1. β-gallium(II) sulfide: PBE0@PBE calculated band gap E_g 2.92 eV [experimental value: band gap 2.5 eV]
2. monoclinic PbGeBr2I2 in P2/m, freestanding sheet, 3 layers: HSE03 calculated band gap E_g 2.61 eV
3. cubic KPb2 in Fd-3m: vdW-DF-cx calculated band gap E_g 0.00 eV
4. WMoS2Se2 in Pm, sheet, 1 layer: DFT-LDA calculated band gap E_g 1.60 eV [experimental value: WMoS2Se2 (alloy, P63/mmc): optical gap 1.74 eV (nanostructure, UV-Vis absorbance)]
5. SiCO4, (010) film, about 8 Å thick (on the ordered crystal's own axes), with Te for the outermost O: HSE06 hybrid DFT calculated band gap E_g 2.57 eV
6. monoclinic WMo3S8 in Cm, freestanding sheet, 1 layer: HSE06 hybrid DFT calculated band gap E_g 2.40 eV
7. orthorhombic Ag2GeS3(010) surface in Cmc21, 6.9 Å film: DFT (PBEsol) calculated band gap E_g 1.28 eV [experimental value: Ag2GeS3 (Cmc21): optical gap 2.04 eV (extrapolated as for an indirect gap, at an unstated temperature, by diffuse reflectance, on a polycrystalline sample)]
8. β-GaAlO3 in C2/m: HSE06@PBE calculated band gap E_g 4.76 eV [experimental value: GaAlO3 (alloy, R-3c): band gap 6.45 eV (film, XPS energy-loss onset)]
9. rhombohedral Al2TeSe in R3m, freestanding sheet, 2 layers: r²SCAN+rVV10 calculated band gap E_g 1.68 eV
10. trigonal InAl2NP2(11-20) surface in P3m1, 7.5 Å film: DFT-LDA calculated band gap E_g 1.15 eV
11. monoclinic TiSiGe(001) surface in P2/c, 4.2 Å film: DFT (PBEsol) calculated band gap E_g 0.00 eV
12. CuPt-ordered Ga2PAs: DFT-LDA calculated band gap E_g 0.66 eV [experimental value: GaP0.5As0.5 (alloy, F-43m): band gap 2.05 eV]
13. orthorhombic barium disulfide(001) surface in Cmcm, 6.0 Å film: DFT (PBEsol) calculated band gap E_g 1.16 eV [experimental value: BaS2 (C2/c): band gap 2.72 eV (nanostructure, diffuse reflectance)]
14. monoclinic CoPtGeSi(100) surface in P21, 14.4 Å film: r2SCAN meta-GGA calculated band gap E_g 0.00 eV
15. NiAs-type SnCu(10-10) surface, 7.1 Å film: PBE+D3(BJ) calculated band gap E_g 0.00 eV
16. cubic europium sulfide in Fm-3m: HSE03 (remark: doubtful: the result may owe much to the strain of another method's geometry) calculated band gap E_g 0.00 eV [experimental value: band gap 1.65 eV]